DFT results

1. barium beryllium nitride (Ba2BeN2) (I4/mmm): DFT (r2SCAN) modulus of rigidity 16 GPa, Young modulus 45 GPa
2. Hf5ZrN5 (C2/m): DFT (r2SCAN) modulus of rigidity 141 GPa, Young modulus 356 GPa
3. In5As3Se3 (Pmm2): DFT (r2SCAN) modulus of rigidity 17 GPa, Young modulus 44 GPa
4. CsTi4S8 (R-3m): DFT (r2SCAN) modulus of rigidity 16 GPa, Young modulus 39 GPa
5. sodium erbium bismuth bromide (Na24Er7BiBr48) (P-1): r²SCAN+rVV10 modulus of rigidity 10 GPa, Young modulus 27 GPa
6. magnesium neptunium nitride (Mg3NpN4) (P2/c): DFT (r2SCAN) modulus of rigidity 82 GPa, Young modulus 208 GPa
7. alpha-Ga2O3: r²SCAN+U modulus of rigidity 104 GPa, Young modulus 271 GPa [measured: Ga2O3 (R-3c): Young's modulus = 283.4 GPa (film, (0001) face, nanoindentation); Ga2O3 (β, C2/m): shear modulus = 88 GPa (single crystal)]
8. intermetallic Sc3MgCu4 (R-3m): DFT (r2SCAN) modulus of rigidity 47 GPa, Young modulus 120 GPa
9. palladium lead antimonide (Pd4PbSb3) (P-6m2): DFT (r2SCAN) modulus of rigidity 31 GPa, Young modulus 85 GPa
10. Ni5P (C2/m): DFT (r2SCAN) modulus of rigidity 72 GPa, Young modulus 194 GPa
11. Rb3Ta(O2)4 (I-42m): r²SCAN+rVV10 modulus of rigidity 18 GPa, Young modulus 46 GPa
12. CeNi2Al5 (Immm): DFT (r2SCAN) modulus of rigidity 68 GPa, Young modulus 165 GPa
13. strontium tantalum niobium oxide (SrTa2Nb2O6) (P4/mmm): DFT (r2SCAN) modulus of rigidity 125 GPa, Young modulus 314 GPa
14. palladium indium oxide (Pd2InO4) (I41/a): DFT (r2SCAN) modulus of rigidity 69 GPa, Young modulus 182 GPa
15. gallium iridium oxide (GaIr2O6) (P321): DFT (r2SCAN) modulus of rigidity 114 GPa, Young modulus 297 GPa
16. intermetallic Mg7In5 (C2/m): DFT (r2SCAN) modulus of rigidity 12 GPa, Young modulus 32 GPa